Computed values

When Mo7Si15O41(BO3)(PO4) [P1] is calculated with r2SCAN+U, the average volume per atom is 12 A^3/atom.

When TaZrC [F-43m] is calculated with DFT-r2SCAN, the average volume per atom is 15 A^3/atom.

When IrRb8Si45 [P-4m2] is calculated with DFT-r2SCAN, the average volume per atom is 21 A^3/atom.

When W3SnNa10S16 [I-4] is calculated with DFT-r2SCAN, the average volume per atom is 25 A^3/atom.

We ran DFT-r2SCAN on ZrLu2N3 [P6_3/mmc] and found that its average volume per atom is 13 A^3/atom.

When AlRh2Ni2NaRbSi3 [Pmm2] is calculated with r2SCAN+rVV10, the average volume per atom is 18 A^3/atom.

When Hf9N8Te8 [R-3m] is calculated with DFT-r2SCAN, the average volume per atom is 20 A^3/atom.

We ran r2SCAN+rVV10 on Cu3SbS3 [P2_13] and found that its average volume per atom is 21 A^3/atom. In the lab, Cu3SbS3 (I-43m) shows a volume of 19.51 Å³/atom (diffraction).

We ran r2SCAN+rVV10 on AlMg2LiTe4 [Pmn2_1] (without spin polarization) and found that its average volume per atom is 32 A^3/atom.

When K2NaTlCa4Re4O20 [Pmma] is calculated with DFT-r2SCAN, the average volume per atom is 18 A^3/atom.

When V4SiC3 [P6_3/mmc] is calculated with DFT-r2SCAN, the average volume per atom is 10 A^3/atom.

When ordered ZrSe0.5S0.5 [P4_2/n] is calculated with DFT-r2SCAN, the average volume per atom is 23 A^3/atom.

We ran DFT-r2SCAN on Au2Pt3Ni2 [I4/mmm] and found that its average volume per atom is 15 A^3/atom.

When KMnO5P [Pna2_1] is calculated with r2SCAN+U, the average volume per atom is 13 A^3/atom.

When AlSrBO4 [I-4] is calculated with HSEsol, the average volume per atom is 12 A^3/atom.

When Zn17Cd18RaSe36 [P-4m2] is calculated with HSEsol, the average volume per atom is 26 A^3/atom.

We ran r2SCANh on ZrGa6ZnCu16B8S32 [C2] and found that its average volume per atom is 16 A^3/atom.

We ran DFT-r2SCAN on NbCsB2O6 [Pmn2_1] and found that its average volume per atom is 15 A^3/atom. Experimentally, NbCsB2O6 (Pmn21) has a volume of 14.58 Å³/atom (diffraction).

When La2Sn2O7 [Fd-3m] is calculated with DFT-HSE06, the average volume per atom is 14 A^3/atom.

We ran r2SCAN+U on TaNi2K3O6 [C2/m] and found that its average volume per atom is 13 A^3/atom.

When V16Zn6GdKO48 [P1] is calculated with DFT-r2SCAN, the average volume per atom is 13 A^3/atom.

We ran HSEsol on Cd8CuAg15Ge8Se32 [P-4] and found that its average volume per atom is 25 A^3/atom.

When PtW [Pmmn] is calculated with DFT-r2SCAN, the average volume per atom is 15 A^3/atom.

When Zr2Cd3 [R-3m] is calculated with DFT-PBEsol, the average volume per atom is 21 A^3/atom.